Calculated properties

Re2SSe3 (space group P3m1) was studied in PBE+D3(BJ), where its volume equals 18.4 Å3/atom. Within DFT (r2SCAN), In4P3Sb (space group Amm2) is found to have a volume of 28.0 Å3/atom. Ni₂Cu₃Al₃ (space group C2/m) (-1.5% isotropic strain within the (010) plane) was studied in DFT (r2SCAN), where its volume equals 12.0 Å3/atom. Zr₃CN₂ (space group C2/m) (44% unlike-species pairs, C2/m ordering) was studied in PET-OMAD-S (machine-learned potential), where its volume equals 12.1 Å3/atom. ordered AlP₀.₅As₀.₅ (space group R3m) (-1.2% isotropic strain within the (0001) plane) was studied in GFN1-xTB (tight binding), where its volume equals 21.1 Å3/atom. NaCl-type SnTe was studied in DFT (LDA), where its volume equals 30.8 Å3/atom. Experimentally, SnTe (Fm-3m) has a volume of 31.45 Å³/atom (diffraction). PdNiSi₂ (space group Pmc2₁) was studied in SevenNet-l3i5 (machine-learned potential), where its volume equals 13.6 Å3/atom. Within DFT (PBEsol), BaSnCO (space group P3m1) (under 3 GPa pressure) is found to have a volume of 19.5 Å3/atom. zinc-blende InP (space group F-43m) was studied in DFT (PBEsol), where its volume equals 25.3 Å3/atom. As measured, it has a volume of 25.41 Å³/atom (diffraction). rutile VO₂ (space group P4₂/mnm) was studied in DFT (PBEsol), where its volume equals 9.6 Å3/atom. As measured, it has a volume of 9.77 Å³/atom (diffraction). Ge₅Si₉ (space group R3m) (+0.75% uniaxial deformation along [0001]) was studied in GFN1-xTB (tight binding), where its volume equals 22.8 Å3/atom. Within DFT (PBEsol), orthorhombic PdSn (-1% isotropic strain within the (100) plane) is found to have a volume of 18.8 Å3/atom. Experimentally, unstrained PdSn (Pnma) has a volume of 18.74 Å³/atom (diffraction). ordered Si₀.₅Ge₀.₅ (space group P6₃/mmc) was studied in PET-OMAD-S (machine-learned potential), where its volume equals 17.6 Å3/atom. GaAlO₃ (space group R32) (-3.6% isotropic strain within the (112̄0) plane) was studied in DFT (PBEsol), where its volume equals 8.7 Å3/atom. In5P3As2 (space group R3m) was studied in DFT (PBE), where its volume equals 27.7 Å3/atom. PrFe₂GaPb (space group I4mm) was studied in SevenNet-l3i5 (machine-learned potential) (remark: not the ground state), where its volume equals 20.1 Å3/atom. InAlBN3 (space group P3m1) was studied in DFT (PBEsol), where its volume equals 10.5 Å3/atom. Within DFT (PBE), TaMo₅ (space group Cmmm) (-1% isotropic strain within the (001) plane) is found to have a volume of 15.9 Å3/atom. Within DFT (LDA), Ti4ZnSnN2 (space group P-6m2) is found to have a volume of 13.0 Å3/atom. RhCo₃ (space group P2₁/m) (-3% isotropic strain within the (100) plane) was studied in DFT (LDA), where its volume equals 10.6 Å3/atom. Within SevenNet-0 (machine-learned potential), Zn3S2Se (space group P3m1) is found to have a volume of 21.3 Å3/atom. Within DFT (PBE), alpha′-CoFe (under 5 GPa pressure) is found to have a volume of 11.2 Å3/atom. In the lab, CoFe (Pm-3m) at ambient pressure shows a volume of 11.66 Å³/atom (diffraction). NiAg (space group Pm3̄m) was studied in EAM (force field), where its volume equals 14.5 Å3/atom. Ba₂TiSnO₆ (space group Amm2) (-1% uniaxial deformation along [001]) was studied in DFT (r2SCAN), where its volume equals 13.5 Å3/atom.